{"formula": "Ni₂Nb", "sg": "Immm", "case": "+3.6% (001) biaxial strain", "xc": "DFT-PBEsol", "lowest optical phonon frequency at Γ (imaginary shown as negative) [cm⁻¹]": 149.0}
{"formula": "WC-type niobium nitride", "sg": "P-6m2", "case": "-2% axial strain in the [11-20] direction", "xc": "DFT-PBEsol", "V/N [Å^3/atom]": 10.5, "experiment": "unstrained NbN (P-6m2): volume = 10.44 Å³/atom (diffraction)"}